First-principles data

Calculations on Cu2As (space group P4/nmm) with r2SCAN yield a volume of 14.0 Å³ per atom. Experiment gives it a volume of 14.21 Å³/atom (diffraction). Calculations on WO2I2 (space group Imm2) with r2SCAN yield an energy of formation of -1.35 eV per atom. With RPBE, we obtain for the (001) surface of GdNi2Ge2 (space group I4/mmm) an adsorption energy of H by RPBE of -0.07 eV, an adsorption energy of CH3 by RPBE of 0.69 eV and an adsorption energy of H less that of CH3 by RPBE of -0.76 eV. Calculations on GdSeBr (space group Pmmn) with r²SCAN+rVV10 yield a calculated band gap of 2.60 eV. With VASP (PBEsol, Makov-Payne), we obtain for vacancy on a fourfold site neighboring Sn in HfO2 for Δμ(O) = −2 eV a depth of the first electron of 2.02 eV, a relaxation energy of the first electron of 1.39 eV and an optical depth of the first electron of 3.41 eV. Calculations on a (0001)-oriented surface of In4Ir4Sc (space group R-3m) with RPBE (remark: relaxed again to a volume 9% larger than its try's) yield an adsorption energy of H by RPBE of -0.52 eV, an adsorption energy of CH3 by RPBE of 1.04 eV and an adsorption energy of H less that of CH3 by RPBE of -1.56 eV. With PBE, we obtain for AlPt2Ba2 (space group Immm) a volume of 26.9 Å³ per atom. Calculations on CuKCs3Cl5 (space group P4mm) with rev-vdW-DF2 yield a volume of 32.8 Å³ per atom. Calculations on Ga3Sc5 (space group P63/mcm) with PBE yield a density of 4.25 g/cm³, an energy above competing phases of 18 meV/atom, a cohesive energy of 4.08 eV/atom and a states at Fermi level of 1.29 per eV per atom. Calculations on CdSb2O4 (space group P2/m) with r²SCAN+D4 yield a volume of 16.1 Å³ per atom. Calculations on NV⁻ (diamond host, strain (−0.4, −0.4, 0)%) with r²SCAN with broken-symmetry determinants yield a zero-spin state above the triplet of 0.29 eV. With PBEsol with the dimer method, we obtain for germanium ejected from its lattice site in SiC under an applied strain of −2.5% a barrier against return of 0.795 eV. With r²SCAN+rVV10, against HSE06's band edges, we obtain for a P substitutional on S (P(S)) in Sn2Cs2S3 (space group I213) a dopant's acceptor level above the valence-band top of 0.69 eV and a defect's deepest level, from the nearer band edge of 0.69 eV. Calculations on Ga5AlB6O18 (space group P-3) with r2SCAN yield an energy of formation of -2.44 eV per atom. Calculations on L12 Co3V with PBE yield a volume of 10.8 Å³ per atom. Experiment gives Co3V (P6/mmm) a volume of 11.21 Å³/atom (diffraction). Calculations on B2 LaTe with PBE yield an energy of formation of -1.46 eV per atom. Measurements on LaTe (Fm-3m) find a formation enthalpy of -279.2 kJ/mol (298 K, Knudsen effusion mass spectrometry).